Simulation summary

According to HSE06 hybrid DFT, Hf2TaNbSi2 in Immm, No. 71 has a near-Fermi-level density of states (DOS, window half-width ≈ 0.4 eV) of 0.363 states/eV per atom. At the r2SCAN meta-GGA level, Co3NiSi8 in Pm-3m (+4.5% biaxial strain in the (110) plane) shows a near-Fermi-level density of states (DOS, window half-width ≈ 0.4 eV) of 0.291 states/eV per atom, a strain energy per atom of 44.73 meV/atom and an avg. in-plane stress (+ = tension) of 11.34 GPa. At the SCAN level, Mg3Zn2 in Immm, No. 71 shows a near-Fermi-level density of states (DOS, window half-width ≈ 0.4 eV) of 0.309 states/eV per atom. According to rMS-RPBEl, Y2ScN2 in Cm, No. 8 has a near-Fermi-level density of states (DOS, window half-width ≈ 0.4 eV) of 0.357 states/eV per atom and a mixing energy relative to Sc3N2 and Y3N2 in the P-3m1 structure of 48.28 meV/atom. According to PBEsol+SOC, Ag2FeBr4 in Cmmm, No. 65 has a near-Fermi-level density of states (DOS, window half-width ≈ 0.4 eV) of 0.463 states/eV per atom, a largest on-site spin moment of 3.477 μ_B and a highest atom-resolved orbital moment m_L in absolute value of 0.133 μ_B. At the AM05 level, SrHg2Al2 in Fmmm, No. 69 shows a near-Fermi-level density of states (DOS, window half-width ≈ 0.4 eV) of 0.376 states/eV per atom. According to r2SCAN meta-GGA, MgAl in Pmmm has a near-Fermi-level density of states (DOS, window half-width ≈ 0.4 eV) of 0.388 states/eV per atom, a Drude ħω_p (rms average over x, y and z) of 9.500 eV and a product of resistivity and electron mean free path, averaged over directions of 7.391 10⁻¹⁶ Ω m². At the HSE06+D3(BJ) level, NbMo3S2Se6 in P3m1, No. 156 shows a near-Fermi-level density of states (DOS, window half-width ≈ 0.4 eV) of 0.169 states/eV per atom. According to r2SCAN meta-GGA, Ca2Co4B4ON in Cmmm, No. 65 (+2.4% [100] uniaxial strain, lateral dimensions fixed) has a near-Fermi-level density of states (DOS, window half-width ≈ 0.4 eV) of 0.520 states/eV per atom, a strain energy per atom of 6.415 meV/atom and a uniaxial stress σ (positive in tension) of 7.981 GPa. At the vdW-DF level, CrMo2Ir6Zn3 in Cmmm, No. 65 shows a near-Fermi-level density of states (DOS, window half-width ≈ 0.4 eV) of 0.590 states/eV per atom. According to DFT (PBEsol), rock-salt HfC has a near-Fermi-level density of states (DOS, window half-width ≈ 0.4 eV) of 0.145 states/eV per atom, a Voigt–Reuss–Hill shear modulus of 192.7 GPa, an aggregate Young's modulus Y (VRH) of 462.1 GPa, a C11 of 550.6 GPa, a C12 of 108.2 GPa and a C44 of 175.8 GPa. Measurements on it find a shear modulus of 193 GPa (B1 NaCl), a Young's modulus of 460 GPa, a C11 of 500 GPa, a C12 of 114 GPa (B1 NaCl, 298 K) and a C44 of 180 GPa (B1 NaCl, 298 K). According to DFT (PBEsol), Cd3HgSb4As4 in R3m (+1.5% biaxial strain in the (0001) plane) has a near-Fermi-level density of states (DOS, window half-width ≈ 0.4 eV) of 0.392 states/eV per atom and an avg. in-plane stress (+ = tension) of 1.209 GPa. According to WC, TaNbCo6Al4 in I4/mmm, No. 139 ((001) plane strained biaxially by -2.25%) has a near-Fermi-level density of states (DOS, window half-width ≈ 0.4 eV) of 0.538 states/eV per atom. At the r2SCAN+D3(BJ) level, V3MoS5Se3 in P3m1 (on the lattice of W3MoS5Se3) shows a near-Fermi-level density of states (DOS, window half-width ≈ 0.4 eV) of 0.191 states/eV per atom, a spin polarization around the Fermi energy of -49.33 % and a largest on-site spin moment of 0.983 μ_B. At the HISS level, RuIr3 in Fmmm shows a near-Fermi-level density of states (DOS, window half-width ≈ 0.4 eV) of 0.631 states/eV per atom. At the HSE06 hybrid DFT level, Mg3CdZr4Zn4 in I4mm shows a near-Fermi-level density of states (DOS, window half-width ≈ 0.4 eV) of 0.458 states/eV per atom and a mixing energy relative to MgZrZn and CdZrZn in the P4/nmm structure of -14.45 meV/atom. According to OFR2, Sc5Nb2O12 in C2/m, No. 12 ((100) plane strained biaxially by -1.5%) has a near-Fermi-level density of states (DOS, window half-width ≈ 0.4 eV) of 0.058 states/eV per atom. At the r2SCAN+D3(BJ) level, LaZr3Al8 in P3m1, No. 156 shows a near-Fermi-level density of states (DOS, window half-width ≈ 0.4 eV) of 0.385 states/eV per atom. According to DFT-LDA, Y3MgPt4Sb4 in P-43m, No. 215 has a near-Fermi-level density of states (DOS, window half-width ≈ 0.4 eV) of 0.287 states/eV per atom and a mixing energy relative to MgPtSb and YPtSb in the F-43m structure of 25.98 meV/atom. According to HSE06 hybrid DFT, MgMnPt2 in Pmmm, No. 47 (at 4.5 GPa) has a near-Fermi-level density of states (DOS, window half-width ≈ 0.4 eV) of 0.210 states/eV per atom and a largest on-site spin moment of 4.394 μ_B. According to r2SCAN meta-GGA, VSn3Se8 in P2/m, No. 10 has a near-Fermi-level density of states (DOS, window half-width ≈ 0.4 eV) of 0.356 states/eV per atom, a spin polarization around the Fermi energy of 47.04 % and a largest on-site spin moment of 1.434 μ_B. According to r2SCAN meta-GGA, Sc4As3Te in Cmmm has a near-Fermi-level density of states (DOS, window half-width ≈ 0.4 eV) of 0.298 states/eV per atom and a Γ-point frequency of the computational cell's topmost phonon branch of 279.8 cm^-1. According to HISS, Ti2MoPt in P4/mmm, No. 123 has a near-Fermi-level density of states (DOS, window half-width ≈ 0.4 eV) of 0.455 states/eV per atom and a Γ-point frequency of the computational cell's topmost phonon branch of 328.4 cm^-1. According to r2SCAN meta-GGA, Li3Ga3SSe5 in Cm, No. 8 has a near-Fermi-level density of states (DOS, window half-width ≈ 0.4 eV) of 0.441 states/eV per atom. According to HSE06 hybrid DFT, SrFe2PAs in I4mm, No. 107 has a near-Fermi-level density of states (DOS, window half-width ≈ 0.4 eV) of 0.301 states/eV per atom. At the HSE06 hybrid DFT level, Ca4Ir2InGaN2 in I4/mmm, No. 139 shows a near-Fermi-level density of states (DOS, window half-width ≈ 0.4 eV) of 0.385 states/eV per atom and a Γ-point frequency of the computational cell's topmost phonon branch of 828.7 cm^-1. At the HSE06 hybrid DFT level, Sc4HfTiIn6 in I4/mmm (remark: doubtful: the cells may be in different spin or electronic states, so their differences needn't come from the stated change) shows a near-Fermi-level density of states (DOS, window half-width ≈ 0.4 eV) of 0.409 states/eV per atom. At the r2SCAN meta-GGA level, Zr4V3CrGe4 in C2/m, No. 12 shows a near-Fermi-level density of states (DOS, window half-width ≈ 0.4 eV) of 0.477 states/eV per atom. According to DFT (PBEsol), NaLiScMnSe4 in P2/m has a near-Fermi-level density of states (DOS, window half-width ≈ 0.4 eV) of 0.225 states/eV per atom, a spin polarization around the Fermi energy of 86.62 %, a Voigt–Reuss–Hill shear modulus of 24.73 GPa, an aggregate Young's modulus Y (VRH) of 63.32 GPa, a Γ-point frequency of the computational cell's topmost phonon branch of 275.1 cm^-1 and a largest on-site spin moment of 3.796 μ_B. At the r2SCAN meta-GGA level, Mg3La2 in C2/m, No. 12 (remark: doubtful: the cells may differ in a second way, such as a distortion that only some of them made, so their differences needn't come from the stated change) shows a near-Fermi-level density of states (DOS, window half-width ≈ 0.4 eV) of 0.849 states/eV per atom. According to AM05, Ti3Nb3Al2C4 in P3m1, No. 156 has a near-Fermi-level density of states (DOS, window half-width ≈ 0.4 eV) of 0.331 states/eV per atom. According to DFT (PBEsol), CdSi in Pnma, No. 62 (lattice fixed to that of MgSi) has a near-Fermi-level density of states (DOS, window half-width ≈ 0.4 eV) of 0.259 states/eV per atom.